Simulation summary

## Ti3VRu2 [P4/mmm, no. 123]
r²SCAN + spin-orbit coupling results
orbital moments (spins along c, V): -0.022 μB
orbital moments (spins along a, V): -0.019 μB

## Y2CO [C2/c, no. 15]
r²SCAN results
sunlight absorbed by an opaque piece: 70 %
daylight through a 10 nm film: 55 %
width of hyperbolic range: 0.00 eV
mean interband ε2 from 800 to 2500 nm: 9.3

## MnN2O2 [P21/m, no. 11]
HSE06 results
computed band gap: 3.90 eV

## UFe6Ga6 [Immm, no. 71]
r²SCAN results
mean Bader basin volume (U): 20.2 Å³
mean Bader basin volume (Fe): 12.6 Å³
mean Bader basin volume (Ga): 15.1 Å³

## FeNi3Pt12 [P4/mmm, no. 123]
r²SCAN results
nearest neighbours (Ni–Pt): 2.72 Å
nearest neighbours (Pt–Pt): 2.72 Å
nearest neighbours (Fe–Pt): 2.73 Å

## Ba2Br3Cl [P-4m2]
r²SCAN+rVV10 results
mean Bader basin volume (Ba): 27.4 Å³
mean Bader basin volume (Br): 39.3 Å³
mean Bader basin volume (Cl): 34.9 Å³

## FeH2C8O8F12 [P-1, no. 2]
r²SCAN+U+rVV10 results
field gradient Vzz (Fe): 17.3 ×10²¹ V/m²
field gradient's asymmetry (Fe): 0.02

## CaMnSe2 [R-3m]
r²SCAN results
mean Bader charge (Ca): 1.48 e
mean Bader charge (Mn): 1.22 e
mean Bader charge (Se): -1.35 e

## Li3YBi2Se6 [C2/m, no. 12]
r²SCAN shifted to the HSE06 gap + spin-orbit coupling results
computed onset above band gap: 0.34 eV
onset of direct absorption at 10 per μm: 2.01 eV
direct absorption at 589 nm: 16 per μm
efficiency of an ideal solar cell 0.5 μm thick by direct absorption: 19.2 %

## LaPt3Si [P4mm, no. 99]
r²SCAN results
bulk modulus: 156 GPa

## PbCrSbO6 [P-31c]
r²SCAN+U results
electrons per atom (filled shells, Pb 6s): 1.0
band centre from the valence band top (filled shells, Pb 6s): -7.98 eV
electrons per atom (filled shells, Pb 6p): 0.9
band centre from the valence band top (filled shells, Pb 6p): -4.69 eV
electrons per atom (filled shells, Cr 3d): 4.0
band centre from the valence band top (filled shells, Cr 3d): -2.12 eV

## Cs2OsCl6 [I4/mmm], 189Os Mössbauer spectrum
r²SCAN+rVV10 results
isomer shift against a source of ¹⁸⁹Ir (Os): 0.97 mm/s

## lithium hydride [Fm-3m, no. 225]
r²SCAN results
volume: 8.0 Å³/atom
observed: volume = 8.45 Å³/atom (diffraction)

## Sc4PS3 [I4/mmm, no. 139]
r²SCAN results
absorption of a small sphere in water (400 to 700 nm): 29 μm²/μm³
absorption of a small sphere in water (700 to 1350 nm): 13 μm²/μm³

## ordered Fe3Ga0.5Al0.5 [Cmmm, no. 65]
r²SCAN results
states at the Fermi level per eV per atom of its element (Fe 3d): 0.39
states at the Fermi level per eV per atom of its element (Ga 4s): 0.027
states at the Fermi level per eV per atom of its element (Ga 4p): 0.28
states at the Fermi level per eV per atom of its element (Al 3p): 0.28

## CaMg6ZnO8 [P4/mmm, no. 123]
r²SCAN results
hole mass (in the ab plane): 0.94 m_e
hole mass (along c): 2.2 m_e